First-principles data

crystal & symmetry & system & method & remark & volume [Å³/atom] & measured \\
\hline
aluminium niobate (AlNbO$_{4}$) & No. 65 & uniaxial [100] strain of -3% & HSE06 & - & 10 & - \\
ZrCuIn & No. 194 & - & MS0 & - & 18 & - \\
BiGaO3 & Cm & at 3 GPa & LDA & doubtful & 12 & - \\
RbKAgP & No. 11 & - & PBEsol+D3 & - & 28 & - \\
CdS & R3m & - & PET-OMAD-S (machine-learned potential) & - & 25 & CdS (F-43m): volume 24.81 Å³/atom (diffraction) \\
Ba3Ga4O9 & R-3m & - & PBEsol & - & 13 & - \\
NiSbSe & No. 31 & - & PET-OMat-S (machine-learned potential) & - & 20 & NiSbSe (P213): volume 18.79 Å³/atom (diffraction) \\
ZrCu$_{5}$ & No. 191 & - & HISS+SOC & - & 14 & - \\
BaLaN & P4/nmm & - & PBEsol & - & 30 & - \\
RuAgGaAl & No. 216 & - & r2SCAN & - & 15 & - \\
CdY$_{3}$N & No. 47 & - & optPBE-vdW & - & 23 & - \\
WCu & No. 2 & - & PBEsol & - & 14 & - \\
NaBaSF & No. 129 & uniaxial [001] strain of +1.2% & PBEsol+D3(BJ) & - & 21 & - \\
TaW$_{4}$Mo & No. 164 & - & MACE-MPA-0 (machine-learned potential) & - & 16 & - \\
beryllium telluride (BeTe) & No. 216 & (111) plane strained biaxially by +1% & r2SCAN & - & 23 & - \\
Ca$_{2}$ZnSSe$_{2}$ & No. 36 & - & r2SCAN & - & 28 & - \\
chalcopyrite copper indium diselenide & - & - & r2SCAN & - & 25 & volume 24.30 Å³/atom (293 K, diffraction) \\
LuCuS$_{2}$ & No. 113 & - & r2SCAN & - & 19 & LuCuS2 (Pnma): volume 20.06 Å³/atom (diffraction) \\
gallium antimonide (GaSb) & - & - & vdW-DF2 & - & 33 & - \\
MgHg2Zn2S5 & Imm2 & - & PBEsol+D3(BJ) & - & 22 & - \\
HfZr3I8 & R3m & - & rVV10 & - & 31 & - \\
CdZn$_{4}$Se$_{4}$Te & No. 160 & under 1.5 GPa & CHGNet 0.3.0 (machine-learned potential) & - & 25 & - \\
WTaTe$_{4}$ & No. 160 & - & rVV10 & - & 27 & - \\
RbCl2 & C2/m & - & HISS & - & 37 & - \\